{"compound": "Zr2HfO6", "space_group": "P-3m1", "method": "DFT (PBEsol)", "volume per atom [Å³/atom]": 10.7}
{"compound": "ordered AlP0.5As0.5", "space_group": "Cm", "method": "DFT (PBE)", "volume per atom [Å³/atom]": 22.1}
{"compound": "SnSi2O6", "space_group": "C222", "method": "SevenNet-l3i5 (machine-learned potential)", "volume per atom [Å³/atom]": 16.5}
{"compound": "NiRu", "space_group": "R-3m", "method": "DFT (PBE)", "volume per atom [Å³/atom]": 12.5}
{"compound": "AlCuAg2", "space_group": "P-6m2", "system": "external pressure of 4 GPa", "method": "PET-MAD-S 1.6 (machine-learned potential)", "volume per atom [Å³/atom]": 14.8}
{"compound": "zincblende mercury(II) sulfide", "method": "DFT (PBE)", "volume per atom [Å³/atom]": 27.1, "lab value": "volume 25.05 Å³/atom (diffraction)"}
{"compound": "WSnO5", "space_group": "Cc", "system": "external pressure of 4 GPa", "method": "SevenNet-l3i5 (machine-learned potential)", "volume per atom [Å³/atom]": 12.1}
{"compound": "CoRhFe2", "space_group": "Cmmm", "system": "+1.5% isotropic strain within the (100) plane", "method": "DFT (PBEsol)", "volume per atom [Å³/atom]": 12.1}
{"compound": "B20 cobalt monogermanide", "method": "DFT (PBEsol)", "volume per atom [Å³/atom]": 12.1}
{"compound": "silver sulfobromide", "space_group": "R3", "method": "DFT (r2SCAN)", "volume per atom [Å³/atom]": 22.4}
{"compound": "Ga3InNAs3", "space_group": "Pmm2", "method": "DFT (PBE)", "volume per atom [Å³/atom]": 21.5}
{"compound": "Sn7C3Ge4", "space_group": "R3m", "method": "vdW-DF-C09", "volume per atom [Å³/atom]": 23.6}